Calculated properties

Compound; Symmetry; System; Method; Remark; Result; experiment
Na₂MgSn; P6₃/mmc; -; optB86b-vdW; -; volume 27.4 Å³/atom; volume = 27.85 Å³/atom (293 K, diffraction)
HfSiC₂; P6₃mc; -; PBE+SOC; -; electron effective mass 0.55 m_e; -
MnBiS₂Cl; C2/m; (001) in-plane biaxial strain of +2%; DFT (PBEsol); -; calculated band gap 0.28 eV; -
SnSi₂O₆; C222; -; r2SCAN meta-GGA; -; electron effective mass 0.62 m_e; -
CoCu₃Al₈; C2; (001) in-plane biaxial strain of +0.5%; DFT (PBEsol); -; volume 14.2 Å³/atom; -
tantalum pentoxide; Cmmm; -; DFT (PBE); -; "density 7.401 g/cm³; mean distance to the nearest neighbour 1.951 Å; lattice constant a 3.877 Å; lattice constant b 13.14 Å; lattice constant c 3.894 Å; shortest distance from Ta to another atom 1.917 Å"; Ta2O5 (α, tetragonal): density = 8.37 g/cm³
simple cubic germanium; -; -; r2SCAN meta-GGA; -; "density of states within about 0.2 eV of the Fermi level 0.440 states/eV per atom; mean Fermi velocity 14.46 10⁵ m/s"; -
ordered Ta₀.₇₅Nb₀.₂₅C; Pmmm; -; r2SCAN meta-GGA; -; formation energy -0.72 eV/atom; -
ordered MoSe₁.₇₅Te₀.₂₅; Pm; -; DFT-LDA; -; calculated smallest direct gap 0.928 eV; -
ordered Si₀.₅Ge₀.₅; R-3m; +1.5% biaxial strain parallel to (0001), zero out-of-plane strain; LAK; -; calculated smallest direct gap 0.987 eV; -
Ga₃PAsSb; P3m1; (0001) in-plane biaxial strain of -0.75%; DFT (PBEsol); -; "lattice constant a 4.027 Å; lattice constant c 10.00 Å; density 5.165 g/cm³; mean distance to the nearest neighbour 2.429 Å; shortest distance from Ga to its first shell of neighbours 2.362 Å; longest distance from Ga to its first shell of neighbours 2.641 Å"; -
BaHF; F-43m; -; SevenNet-l3i5 (machine-learned potential); without LO-TO splitting; highest zone-center phonon 784 cm-1; -
arsenolamprite (arsenic); -; uniaxial strain ε = +3% along [001]; LDA (VWN); -; density of states within about 0.2 eV of the Fermi level 0.072 states/eV per atom; -
InAl₂BP₄; P3m1; uniaxial [0001] strain of +1.5%, laterally clamped; r2SCAN meta-GGA; -; lowest optical phonon at the zone centre (negative if imaginary) 59.65 cm⁻¹; -
InSbSe₂Te; -; nanosheet; DFT (PBE); doubtful; ionization potential 5.61 eV; -
Sr₄Fe₆MoO₁₆; Fmm2; -; PBE+U; -; volume 18.8 Å³/atom; -
sodium hydrosulfide; P2₁/m; -; GW (G0W0@PBE); -; calculated band gap 5.32 eV; -
Ta5Al2C3; R-3m; +2% biaxial strain in the (0001) plane, other dimensions held; DFT (PBE); -; "mean distance to the nearest neighbour 2.351 Å; shortest distance from Ta to its first shell of neighbours 2.203 Å; longest distance from Ta to its first shell of neighbours 2.249 Å"; -
Ga₃NP₂; P3m1; -; PET-OMat-S (machine-learned potential); -; volume 17.7 Å³/atom; -
ScGaAl₆N₈; C2/m; (100) in-plane biaxial strain of -0.75%; DFT (PBEsol); -; volume 8.8 Å³/atom; -
TiTaAl₄; Amm2; uniaxial strain ε = -2% along [010]; DFT (PBEsol); -; volume 15.5 Å³/atom; -
cadmium selenide; -; nanosheet; DFT-LDA; -; formation energy -0.31 eV/atom; -
ordered AlP₀.₅As₀.₅; P-4m2; -; DFT (PBE); -; "lattice constant a 3.972 Å; lattice constant c 5.618 Å; density 2.996 g/cm³; mean distance to the nearest neighbour 2.418 Å"; -
ordered HgS₀.₅Te₀.₅; P3m1; (0001) in-plane biaxial strain of -2%; PET-MAD-S 1.6 (machine-learned potential); -; "energy relative to the unstrained cell 5.641 meV/atom; mean in-plane stress, positive in tension -1.491 GPa"; -
Hg2CuTi-type Mn₂CoGe; -; uniaxial [001] strain of +1%, laterally clamped; SCAN; doubtful; calculated band gap 0.00 eV; -
NaYMn₂O₆; P-6m2; -; SevenNet-l3i5 (machine-learned potential); without LO-TO splitting; highest zone-center phonon 686 cm-1; -
CoNiO₂; P2/m; (010) in-plane biaxial strain of -2%; CHGNet 0.3.0 (machine-learned potential); -; volume 9.4 Å³/atom; -
Re2SSe2Te; P3m1; -; MS2; doubtful: it includes the strain energy of another functional's geometry; formation energy -0.03 eV/atom; -
MgCdSSe; Pmm2; uniaxial strain ε = -1% along [010]; HSE06@PBE; -; calculated band gap 2.58 eV; -
zinc-blende Si₀.₅Sn₀.₅; -; -; PW91; -; bulk modulus 59 GPa; -
ordered Hf₀.₇₅Zr₀.₂₅O₂; Cmmm; at 15 GPa; PBE0@PBE; -; calculated band gap 6.27 eV; -
NbS2; P63/mmc; -; PBE+D3(BJ); -; "density of states within about 0.2 eV of the Fermi level 0.848 states/eV per atom; Drude plasma energy (mean over directions) 3.371 eV; Drude plasma energy (in the basal plane) 3.671 eV; Drude plasma energy (along c) 2.671 eV; resistivity times mean free path, ρλ (mean over directions) 13.58 10⁻¹⁶ Ω m²; resistivity times mean free path, ρλ (in the basal plane) 10.82 10⁻¹⁶ Ω m²"; -